NbRu5Al4 [P4/mmm]
functional: HSEsol
density of states within about 0.2 eV of the Fermi level: 0.405 states/eV per atom
shear modulus (Hill average): 131.5 GPa
Young's modulus (Hill average): 334.0 GPa
elastic constant C11: 434.1 GPa
elastic constant C12: 156.1 GPa
elastic constant C13: 144.1 GPa

PtTi [P2_13]
functional: DFT-PBEsol
volume: 15.7 Å³ per atom
experimental value: PtTi (Pm-3m): volume = 16.26 Å³/atom (diffraction)

Pt2AuSn4 [R-3m]
functional: PET-OMat-S (machine-learned potential)
remark: without LO-TO splitting
highest zone-center phonon frequency: 157 cm⁻¹

CsBe4As3 [P4/mmm]
functional: DFT-HSE06
volume: 18.7 Å³ per atom

GeSi5 [C222]
functional: DFT-HSE06
theoretical band gap: 1.04 eV

ZrPd6Ga [Cmmm], Cmmm order
functional: DFT-PBEsol
remark: doubtful: it relaxed to a cell whose proportions differ from the given one's by over 8%
formation energy: -0.67 eV per atom

ordered ScHf0.5Ti0.5RuCo [P4mm], [001]–[110] shear strain: +2.25%
functional: DFT-r2SCAN
net magnetic moment: 0.10 μB per atom

MgSiAsP [C2], chemically ordered, C2
functional: DFT-HSE06
volume: 22.0 Å³ per atom

Sr6ZnAl [Cmmm]
functional: SevenNet-l3i5 (machine-learned potential)
bulk modulus: 18 GPa

Ti4CoAl3 [Cm], under biaxial strain of -1% in the (001) plane
functional: DFT-HSE06
theoretical band gap: 0.00 eV

SrH4O2Br2 [C2/m]
functional: DD-RSH-CAM
theoretical smallest direct gap: 8.457 eV

SrTaO3 [I4/mcm], ε_[110] = +1.5%, uniaxial
functional: DFT-PBEsol
density of states within about 0.2 eV of the Fermi level: 0.240 states/eV per atom
energy relative to the unstrained cell: 2.726 meV/atom
uniaxial stress, positive in tension: 4.634 GPa

manganese(II) oxide [Cm], pressure: 2 GPa
functional: DFT-r2SCAN
volume: 12.7 Å³ per atom
experimental value: MnO (Fm-3m) at ambient pressure: volume = 10.96 Å³/atom (diffraction)

La2PdAs2 [P6_3/mmc], (0001) in-plane biaxial strain of +3%, no out-of-plane cell relaxation
functional: DFT-HSE06
theoretical band gap: 0.00 eV

Co4NiPd3 [R-3m]
functional: DFT-PBEsol
formation energy: 0.10 eV per atom

ψ-Au3In2, under biaxial strain of +0.8% in the (10-10) plane
functional: DFT-r2SCAN
lattice constant c: 5.784 Å
density: 12.84 g/cm³
mean distance to the nearest neighbour: 2.784 Å
shortest distance from Au to its first shell of neighbours: 2.762 Å
longest distance from Au to its first shell of neighbours: 2.990 Å
strain normal to the (10-10) plane: -1.531 %
experimental value: unstrained Au3In2 (P-3m1): a = 4.537, c = 5.659 Å (X-ray diffraction)